HoRh4Si2 (Pnma, no. 62), (411) facet by r²SCAN -> vacuum work function 4.34 eV
ZnS (P6222) by r2SCAN+rVV10 -> density ρ 4.61 g cm⁻³, energy above the convex hull of competing phases 170 meV per atom, cohesive energy per atom 3.18 eV atom⁻¹ [observed: ZnS (phase not stated): density 4 g/cm³ (pigment), cohesive energy 3.16 eV per atom]
La2Mn6Rh7RuO24 (R-3, no. 148) by HSE -> calculated bandgap energy 2.07 eV
InGeO2 (R-3m, no. 166) by r²SCAN -> density ρ 6.26 g cm⁻³, energy above the convex hull of competing phases 277 meV per atom, cohesive energy per atom 4.21 eV atom⁻¹, N(EF) 0.12 per eV per atom
orthorhombic potassium perchlorate by r²SCAN -> volume per atom 14.9 Å³/atom [observed: volume 14.80 Å³/atom (120 K, diffraction)]
KSrBiWO6 (P42/nnm, no. 134) by r²SCAN -> magnetic moment per atom 0.00 μB/atom
LiSn3Se4 (I4/mmm, no. 139), (001) facet by RPBE -> ΔE_ads(CO) at the RPBE level -0.14 eV, ΔE_ads(COOH) at the RPBE level 0.06 eV, E_ads(CO) − E_ads(COOH) (RPBE) -0.20 eV
Dy2BiFeO7 (Imma) by r2SCAN+U -> bulk modulus B 176 GPa
Y3InC (Pm-3m, no. 221), (100) facet by r2SCAN+rVV10 -> surface formation energy 1.40 J/m^2
Bi2TeS2 (R3m) by rev-vdW-DF2 -> ΔHf -0.35 eV atom⁻¹
Zr8Ge7WO32 (I-4, no. 82) by r²SCAN -> modulus of rigidity 63 GPa, Young's modulus E 174 GPa
ilmenite-type TiSnO3 (R-3) by r2SCAN+rVV10 -> magnetic moment per atom 0.00 μB/atom